First-principles data

Y5Bi4Se (space group I4/m); r²SCAN+D3(BJ)-ATM+SOC; density of states within about 0.2 eV of the Fermi level 0.247 states/eV per atom
lanthanum iridium oxide La6IrO12 (space group R-3, #148), neutral lanthanum self-interstitial, 38-atom host supercell; DFT-PBEsol; net spin moment of the cell 3 μB; largest spin moment on one atom 0.774 μB
Cu2HgSiS4 (space group Pmn2_1, #31), zinc substituting for mercury, 1/4 substitution; DFT-r2SCAN; substitution energy -1.40 eV
PdSe6Br2 (space group P-1); r²SCAN+D3(BJ); lattice constant a 4.396 Å; lattice constant b 7.596 Å; lattice constant c 8.025 Å [experiment: a = 4.395, b = 7.605, c = 7.992 Å (X-ray diffraction, on the paper's own axes)]